Computed values

tetragonal cesium rubidium rhenium oxide (CsRb₂ReO₄) (space group I4̄) by r2SCAN-L (remark: doubtful) -> me* 3.12 m0
tetragonal strontium calcium sulfide (SrCaS₄) (space group P4/nbm) by GW (G₀W₀@r2SCAN) -> optical absorption threshold at 10 per micron 4.365 eV, reflectance (589 nm) 15.42 %, index of refraction at 589 nm 2.293, optical extinction coefficient at a wavelength of 589 nm 0.000, index of refraction at 193 nm 3.398, optical extinction coefficient at a wavelength of 193 nm 1.957
tetragonal intermetallic CrCu₄Rh₂Pd (space group P4̄m2) by DFT (PBEsol) -> volume 12.5 Å³/atom
hexagonal intermetallic CaAg₂ (space group P6/mmm) by r2SCAN meta-GGA -> elastic stiffness c13 30.00 GPa, elastic stiffness c33 44.54 GPa, elastic stiffness c44 18.44 GPa, Poisson's ratio (Hill) 0.340, polycrystalline longitudinal sound velocity 3.425 km/s, polycrystalline transverse sound velocity 1.687 km/s
CsCl-type PdAl, in the PdGa lattice by DFT-LDA -> density of electronic states g(E) within roughly 0.2 eV on either side of the Fermi level 0.317 states/eV per atom, mean carrier speed at the Fermi energy 9.775 10⁵ m/s, G_Hill 53.58 GPa, VRH Young's modulus 145.4 GPa, elastic stiffness c11 204.3 GPa, elastic stiffness c12 152.2 GPa
tetragonal cesium lead bromide (space group P4/mbm), -3% [001] uniaxial strain by r2SCAN meta-GGA -> volume 40.3 Å³/atom; vs experiment: unstrained CsPbBr3 (Pnma): volume 39.66 Å³/atom (293 K, diffraction)
hexagonal lanthanum copper phosphide (LaCuP) (space group P6₃/mmc) by r2SCAN meta-GGA -> bulk modulus K 102 GPa
orthorhombic intermetallic MnFe₃PtCo (space group Pmm2), in the MnFe₃PtPd lattice by DFT (PBEsol) -> total magnetic moment per atom 2.13 μB per atom
trigonal gold silver fluoride (AuAgF₆) (space group P312) by rMS-RPBEl -> computed band-gap energy 0.91 eV
rhombohedral CS₁₄ (space group R3̄m) by r2SCAN+D3(BJ) -> me* 0.58 m0
MnNi2Zn (space group R-3m) by DFT (PBEsol) (remark: not the ground state) -> ΔHf -0.12 eV/atom
rhombohedral intermetallic Ru₃Co₂Al₅ (space group R3̄m) by BEEF-vdW (remark: doubtful: it includes the strain energy of another functional's geometry) -> ΔHf -0.65 eV/atom
orthorhombic In₅GaP₅Sb (space group Pmm2) by HSE06 hybrid DFT -> computed direct band gap 0.776 eV
hexagonal strontium phosphide (SrP) (space group P6₃/mmc), starting from the wurtzite structure by DFT (PBEsol) -> computed band-gap energy 0.00 eV
cubic cesium potassium nickel fluoride (Cs₂KNiF₆) (space group Fm3̄m) by r2SCAN meta-GGA -> total magnetic moment per atom 0.10 μB per atom
cubic copper bismuth sulfide (Cu₃BiS₄) (space group P4̄3m) by r2SCAN meta-GGA -> ΔHf -0.29 eV/atom